First-principles data

rVV10 run on SnTiO3 (P21/m), -1.2% biaxial strain in the (010) plane (remark: without LO-TO splitting) finished: ω_max(Γ) = 754 1/cm [measured: unstrained SnTiO3 (R-3): highest zone-centre phonon 706 cm⁻¹ (powder, 300 K, Raman)]
PBEsol run on scandium dioxide (P-1), +3% uniaxial strain parallel to [001] (remark: without LO-TO splitting) finished: ω_max(Γ) = 1048 1/cm
PET-MAD-S 1.6+D3(BJ) (machine-learned potential) run on Ta3Nb3As3Sb2P (C2) (remark: without LO-TO splitting) finished: ω_max(Γ) = 353 1/cm
r2SCAN run on YScSbAsO8 (I-4m2) (remark: without LO-TO splitting) finished: ω_max(Γ) = 901 1/cm
r2SCAN run on BaIrRhO6 (P312), +0.5% uniaxial strain along [0001] (remark: without LO-TO splitting) finished: ω_max(Γ) = 694 1/cm
PBEsol run on YNbAl4 (F-43m) (remark: without LO-TO splitting) finished: ω_max(Γ) = 475 1/cm
PET-OMAD-S (machine-learned potential) run on Ba2AgCuS4 (C2/m), same cell size and shape as Sr2AgCuS4 (remark: without LO-TO splitting) finished: ω_max(Γ) = 411 1/cm
PET-OMat-S (machine-learned potential) run on In3Al2P3As2 (R3m) (remark: without LO-TO splitting) finished: ω_max(Γ) = 421 1/cm
PBEsol run on Ta4NiPd5 (Cmmm) (remark: without LO-TO splitting) finished: ω_max(Γ) = 205 1/cm
PBEsol run on Ba2BiTaO6 (R-3) (remark: without LO-TO splitting) finished: ω_max(Γ) = 761 1/cm
r2SCAN run on Cu2CaGeS2Te2 (Fmm2) (remark: without LO-TO splitting) finished: ω_max(Γ) = 364 1/cm
HSE06 run on layered hexagonal MgMoN2, under biaxial strain of +3% in the (10-10) plane (remark: without LO-TO splitting) finished: ω_max(Γ) = 780 1/cm